We ran HSE06 on BaZnAlI7 [P1] and found that its computed direct gap Eg^dir is 4.14 eV and its computed Eg (with SOC) is 3.89 eV.
When SnO(SeO4) [C2/c] is calculated with r2SCAN+rVV10, the computed direct gap Eg^dir is 2.62 eV.
When RbNa2Ag3Sb2 [R-3m] is calculated with HSE06, the computed direct gap Eg^dir is 0.98 eV.
We ran HSE06 on Zn4Al4Mo3O16 [P63mc] and found that its computed direct gap Eg^dir is 2.97 eV.
We ran r2SCAN+rVV10 on K2ZnH4 [F-43m] and found that its computed direct gap Eg^dir is 4.49 eV.
When InSb2S4I [C2/m] is calculated with HSE06, the computed direct gap Eg^dir is 1.54 eV.
We ran HSE06 on BaGeN2 [Cmce] and found that its computed direct gap Eg^dir is 3.41 eV.
When ZnIn2I4 [P21] is calculated with HSE06, the computed direct gap Eg^dir is 2.81 eV.
We ran HSE06 on β-K2Te2 [P63/mmc] and found that its computed direct gap Eg^dir is 1.45 eV.
When chalcopyrite ZnSnSb2 is calculated with HSE06, the computed direct gap Eg^dir is 0.49 eV. Experimentally, it has a band gap of 0.4 eV (chalcopyrite, 298 K).
When Sr2Mn2CuAs3 [P63/mmc] is calculated with HSE06, the computed direct gap Eg^dir is 1.48 eV.
When SnIBr [Imma] is calculated with HSE06, the computed direct gap Eg^dir is 1.51 eV.
When LaCd2SbO6 [R3] is calculated with HSE06, the computed direct gap Eg^dir is 3.29 eV.
We ran r2SCAN+rVV10 on IrI2Cl [C2/m] and found that its computed direct gap Eg^dir is 1.45 eV.
When Ra2Pb(BO3)2 [C2/m] is calculated with HSE06, the computed direct gap Eg^dir is 4.28 eV.
When Ba4Bi2O [I4/mmm] is calculated with HSE06, the computed direct gap Eg^dir is 1.08 eV, the mass density is 6.24 g/cm^3 and the energy relative to competing phases is 6 meV/atom.
When RbMoO3(IO3) [Pna21] is calculated with HSE06, the computed direct gap Eg^dir is 3.75 eV. Measurements on it find a band gap of 3.1 eV (approximate).
When SmMn3Sb3 [Cmcm] is calculated with HSE06 (remark: 4f levels left out), the computed direct gap Eg^dir is 0.61 eV.
When Mg3ZnO4 [Pm-3m] is calculated with HSE06, the computed direct gap Eg^dir is 5.29 eV, the mass density is 4.46 g/cm^3 and the energy relative to competing phases is 30 meV/atom.
We ran HSE06 on Na2SrHgSb2 [Pmc21] and found that its computed direct gap Eg^dir is 0.27 eV.
When wurtzite BeO is calculated with r²SCAN, the computed direct gap Eg^dir is 8.55 eV. Experiment gives it a band gap of 10.6 eV (wurtzite).
We ran HSE06 on NaAgBi2S4 [C2/m] and found that its computed direct gap Eg^dir is 2.07 eV.
We ran r²SCAN on NaLi2Cu3N2 [C2] and found that its computed direct gap Eg^dir is 1.06 eV.
We ran HSE06 on PbI2 [Pnma] and found that its computed direct gap Eg^dir is 3.16 eV. As measured, PbI2 (P-3m1) has a band gap of 2.3 eV.
When PbCl2-type BaCl2 is calculated with HSE06, the computed direct gap Eg^dir is 6.30 eV.
We ran HSE06 on cotunnite-type CaCl2 [Pnma] and found that its computed direct gap Eg^dir is 6.69 eV, its mass density is 2.56 g/cm^3 and its energy relative to competing phases is 73 meV/atom. Measurements on CaCl2 (Pnnm) find a band gap of 10.5 eV (single crystal, XPS and quantum yield). Measurements on CaCl2 (hydrophilite, Pnnm) find a density of 2.152 g/cm³ (288 K).
We ran HSE06 on InCrHf2Se6 [R-3] and found that its computed direct gap Eg^dir is 1.57 eV.
When Sr3WO6 [P21/c] is calculated with HSE06, the computed direct gap Eg^dir is 4.74 eV.
When BaNdInO4 [Cmcm] is calculated with r²SCAN (remark: 4f levels left out), the computed direct gap Eg^dir is 3.46 eV.
We ran HSE06 on Bi(CO3)(OH) [P212121] and found that its computed direct gap Eg^dir is 5.27 eV, its computed Eg (with SOC) is 4.51 eV, its mass density is 5.68 g/cm^3 and its energy relative to competing phases is 5 meV/atom.
We ran HSE06 on YTeCl [Pmmn] and found that its computed direct gap Eg^dir is 2.20 eV.
We ran HSE06 on Bi2S2IBr [Pmc21] and found that its computed direct gap Eg^dir is 2.52 eV.